## tetragonal RuRh3Al4 in P4/mmm, No. 123
optPBE-vdW results
atomic volume: 13.6 Å³/atom

## cubic PtLi7 in Fm-3m, No. 225, biaxial ε_∥ = +3%, (001) plane
MACE-MPA-0 (machine-learned potential) results
atomic volume: 15.9 Å³/atom

## orthorhombic Sc5Bi4S in Immm, No. 71
r²SCAN results
atomic volume: 25.3 Å³/atom

## tetragonal ordered K0.5Na0.5AlGe in P4mm, No. 99, at 4 gigapascals
PBEsol results
atomic volume: 21.1 Å³/atom

## V4AuAlB2 in P-6m2
PBEsol results
atomic volume: 12.4 Å³/atom

## rhombohedral Sb2Se3 in R-3c, No. 167
PBEsol results
atomic volume: 28.9 Å³/atom
measured: Sb2Se3 (Pnma): volume 26.92 Å³/atom (diffraction)

## Co7Cu in Imm2
MACE-MPA-0 (machine-learned potential) results
atomic volume: 11.0 Å³/atom

## monoclinic Ag2CO3
PET-MAD-S 1.6 (machine-learned potential) results
atomic volume: 12.5 Å³/atom
measured: volume 12.57 Å³/atom (diffraction)